Simulation summary

optB86b-vdW gives scheelite-type barium tungstate an orientation-averaged shear modulus G of 26.0 GPa, a Young's modulus (isotropic average) of 68.6 GPa, a Poisson's ratio of a randomly oriented polycrystal of 0.318, a C11 of 98.4 GPa, a C12 of 57.8 GPa and a C13 of 43.8 GPa. PBE0 gives rhombohedral boron carbide [R-3m] an orientation-averaged shear modulus G of 191 GPa, a Young's modulus (isotropic average) of 452 GPa, a Poisson's ratio of a randomly oriented polycrystal of 0.186, a C11 of 532 GPa, a C12 of 119 GPa and a C13 of 75.8 GPa. Experimentally, it has a shear modulus of 188 GPa (ceramic, hot-pressed, 99.6% dense, resonance frequency), a Young's modulus of 448 GPa (293 K) and a Poisson's ratio of 0.187 (ceramic, 298 K, hot-pressed, 97% purity, about 99% dense, unstressed, ultrasonic pulse-echo). RPBE gives tetragonal titanium beryllide an orientation-averaged shear modulus G of 129 GPa, a Young's modulus (isotropic average) of 286 GPa, a Poisson's ratio of a randomly oriented polycrystal of 0.107, a C11 of 339 GPa, a C12 of -1.1 GPa and a C13 of 34.1 GPa. Experimentally, TiBe12 (I4/mmm) has a shear modulus of 128 GPa (D2b), a Young's modulus of 294.9 GPa (polycrystal, nanoindentation) and a Poisson's ratio of 0.099 (D2b). r2SCAN+U predicts that Mn4Be3Si3O12S [P-43n] has an orientation-averaged shear modulus G of 47.3 GPa, a Young's modulus (isotropic average) of 125 GPa, a Poisson's ratio of a randomly oriented polycrystal of 0.327, a C11 of 171 GPa, a C12 of 95.5 GPa and a C13 of 95.5 GPa. r²SCAN predicts that antifluorite lithium oxide has an orientation-averaged shear modulus G of 76.0 GPa, a Young's modulus (isotropic average) of 177 GPa, a Poisson's ratio of a randomly oriented polycrystal of 0.162, a C11 of 219 GPa, a C12 of 21.3 GPa and a C13 of 21.3 GPa. As measured, it has a Young's modulus of 140 GPa (ceramic), a C11 of 202 GPa (300 K, inelastic neutron scattering) and a C12 of 21.5 GPa (300 K, inelastic neutron scattering). SCAN predicts that karrooite (magnesium dititanate) has an orientation-averaged shear modulus G of 80.3 GPa, a Young's modulus (isotropic average) of 210 GPa, a Poisson's ratio of a randomly oriented polycrystal of 0.306, a C11 of 334 GPa, a C12 of 161 GPa and a C13 of 116 GPa. As measured, MgTi2O5 (Cmcm) has a Young's modulus of 250 GPa (298 K). vdW-DF2 gives scheelite-type lead tungstate an orientation-averaged shear modulus G of 24.6 GPa, a Young's modulus (isotropic average) of 65.7 GPa, a Poisson's ratio of a randomly oriented polycrystal of 0.333, a C11 of 99.4 GPa, a C12 of 58.3 GPa and a C13 of 48.0 GPa. r2SCAN+D3 gives Ti3AlC2 (titanium aluminum carbide 312) [P63/mmc] an orientation-averaged shear modulus G of 144 GPa, a Young's modulus (isotropic average) of 338 GPa, a Poisson's ratio of a randomly oriented polycrystal of 0.177, a C11 of 391 GPa, a C12 of 82.2 GPa and a C13 of 74.9 GPa. In experiments on it, the shear modulus is 124 GPa, the Young's modulus is 297 GPa and the Poisson's ratio is 0.2 (295 K, pulse-echo ultrasound). BEEF-vdW gives CaSnO3 [Pnma] an orientation-averaged shear modulus G of 77.3 GPa, a Young's modulus (isotropic average) of 195 GPa, a Poisson's ratio of a randomly oriented polycrystal of 0.264, a C11 of 257 GPa, a C12 of 83.4 GPa and a C13 of 95.5 GPa. In experiments on it, the shear modulus is 88 GPa (powder, ultrasonic interferometry). PBE+D3 gives smithsonite (zinc carbonate) an orientation-averaged shear modulus G of 52.1 GPa, a Young's modulus (isotropic average) of 137 GPa, a Poisson's ratio of a randomly oriented polycrystal of 0.317, a C11 of 245 GPa, a C12 of 114 GPa and a C13 of 77.0 GPa. HSE06 predicts that monoclinic europium phosphate has an orientation-averaged shear modulus G of 59.5 GPa, a Young's modulus (isotropic average) of 154 GPa, a Poisson's ratio of a randomly oriented polycrystal of 0.290, a C11 of 242 GPa, a C12 of 72.5 GPa and a C13 of 83.6 GPa. When it is measured, the shear modulus is 63 GPa (monazite) and the Young's modulus is 162 GPa (monazite). optB88-vdW gives RhAs3 (rhodium triarsenide) [Im-3] an orientation-averaged shear modulus G of 72.7 GPa, a Young's modulus (isotropic average) of 180 GPa, a Poisson's ratio of a randomly oriented polycrystal of 0.238, a C11 of 220 GPa, a C12 of 62.1 GPa and a C13 of 62.1 GPa. B3LYP gives permingeatite (Cu3SbSe4) an orientation-averaged shear modulus G of 25.7 GPa, a Young's modulus (isotropic average) of 66.0 GPa, a Poisson's ratio of a randomly oriented polycrystal of 0.283, a C11 of 71.3 GPa, a C12 of 40.0 GPa and a C13 of 40.3 GPa. Experiment gives it a shear modulus of 19 GPa (298 K), a Young's modulus of 53 GPa (298 K) and a Poisson's ratio of 0.3 (polycrystal, 96.6% dense, 295 K, from measured sound velocities). B3LYP gives Ca4LaO(BO3)3 [Cm] an orientation-averaged shear modulus G of 41.6 GPa, a Young's modulus (isotropic average) of 109 GPa, a Poisson's ratio of a randomly oriented polycrystal of 0.310, a C11 of 158 GPa, a C12 of 61.4 GPa and a C13 of 74.0 GPa. revPBE predicts that α-cobalt [P63/mmc] has an orientation-averaged shear modulus G of 98.1 GPa, a Young's modulus (isotropic average) of 253 GPa, a Poisson's ratio of a randomly oriented polycrystal of 0.289, a C11 of 338 GPa, a C12 of 160 GPa and a C13 of 105 GPa. In the lab, Co (P63/mmc) shows a shear modulus of 80 GPa (298 K), a Young's modulus of 209 GPa (298 K), a Poisson's ratio of 0.31 (polycrystal, 295 K), a C11 of 295 GPa (ε, hcp, single crystal), a C12 of 165 GPa (hcp) and a C13 of 103 GPa (hexagonal, single crystal, 298 K, adiabatic). r²SCAN gives W (tungsten) an orientation-averaged shear modulus G of 163 GPa, a Young's modulus (isotropic average) of 419 GPa, a Poisson's ratio of a randomly oriented polycrystal of 0.285, a C11 of 561 GPa, a C12 of 207 GPa and a C13 of 207 GPa. As measured, it has a shear modulus of 158 GPa, a Young's modulus of 390 GPa (fiber), a Poisson's ratio of 0.278 (isotropic-solid value), a C11 of 523 GPa (cubic, single crystal, 298 K, adiabatic) and a C12 of 205 GPa (single crystal, 293 K). PBE0 predicts that LaPO4 [P21/c] has an orientation-averaged shear modulus G of 52.7 GPa, a Young's modulus (isotropic average) of 137 GPa, a Poisson's ratio of a randomly oriented polycrystal of 0.297, a C11 of 247 GPa, a C12 of 73.5 GPa and a C13 of 71.3 GPa. In the lab, LaPO4 (P21/c) shows a shear modulus of 51 GPa (polycrystal), a Young's modulus of 133 GPa (polycrystal) and a Poisson's ratio of 0.28 (monazite). revPBE+D3 gives post-perovskite calcium iridate an orientation-averaged shear modulus G of 77.2 GPa, a Young's modulus (isotropic average) of 201 GPa, a Poisson's ratio of a randomly oriented polycrystal of 0.299, a C11 of 381 GPa, a C12 of 95.1 GPa and a C13 of 72.0 GPa. HSE06 gives Ni3Si [Pm-3m] an orientation-averaged shear modulus G of 109 GPa, a Young's modulus (isotropic average) of 284 GPa, a Poisson's ratio of a randomly oriented polycrystal of 0.299, a C11 of 318 GPa, a C12 of 194 GPa and a C13 of 194 GPa. When it is measured, the Young's modulus is 139.3 GPa. RPBE gives rock-salt rubidium bromide an orientation-averaged shear modulus G of 5.31 GPa, a Young's modulus (isotropic average) of 13.3 GPa, a Poisson's ratio of a randomly oriented polycrystal of 0.256, a C11 of 19.0 GPa, a C12 of 4.2 GPa and a C13 of 4.2 GPa. Measurements on it find a shear modulus of 6.35 GPa (rock salt, single crystal, 300 K, Hill average of measured single-crystal constants, ultrasonic pulse), a Young's modulus of 17 GPa (polycrystal, 298 K), a Poisson's ratio of 0.29 (polycrystal, 298 K), a C11 of 31.55 GPa (fcc, single crystal, 300 K, adiabatic, ultrasonic) and a C12 of 4.95 GPa (NaCl structure, single crystal, 298 K, adiabatic, ultrasonic). BEEF-vdW gives Sn5Cu6 [C2/c] an orientation-averaged shear modulus G of 31.7 GPa, a Young's modulus (isotropic average) of 82.7 GPa, a Poisson's ratio of a randomly oriented polycrystal of 0.303, a C11 of 119 GPa, a C12 of 48.0 GPa and a C13 of 45.8 GPa. Experimentally, it has a shear modulus of 32.68 GPa (293 K, from Young's modulus and Poisson's ratio measured in compression), a Young's modulus of 94.4 GPa (ultrasonic pulse-echo) and a Poisson's ratio of 0.31 (ultrasonic pulse-echo). PBEsol predicts that Nb2CAs MAX phase [P63/mmc] has an orientation-averaged shear modulus G of 128 GPa, a Young's modulus (isotropic average) of 323 GPa, a Poisson's ratio of a randomly oriented polycrystal of 0.259, a C11 of 354 GPa, a C12 of 117 GPa and a C13 of 180 GPa. r2SCAN+rVV10 predicts that γ-titanium aluminide has an orientation-averaged shear modulus G of 77.5 GPa, a Young's modulus (isotropic average) of 191 GPa, a Poisson's ratio of a randomly oriented polycrystal of 0.229, a C11 of 211 GPa, a C12 of 63.4 GPa and a C13 of 83.7 GPa. In the lab, TiAl (L1_0, P4/mmm) shows a Young's modulus of 173 GPa (298 K). In the lab, TiAl (γ, P4/mmm) shows a shear modulus of 75.7 GPa (298 K) and a Poisson's ratio of 0.238. PBEsol gives CeRhIn5 [P4/mmm] an orientation-averaged shear modulus G of 46.5 GPa, a Young's modulus (isotropic average) of 117 GPa, a Poisson's ratio of a randomly oriented polycrystal of 0.261, a C11 of 149 GPa, a C12 of 39.8 GPa and a C13 of 55.5 GPa. Experiment gives CeRhIn5 (P4/mmm) a C11 of 146.7 GPa (tetragonal HoCoGa5 type, single crystal, 300 K, resonant ultrasound spectroscopy), a C12 of 45.8 GPa (tetragonal HoCoGa5 type, single crystal, 300 K, resonant ultrasound spectroscopy) and a C13 of 54 GPa (tetragonal HoCoGa5 type, single crystal, 300 K, resonant ultrasound spectroscopy).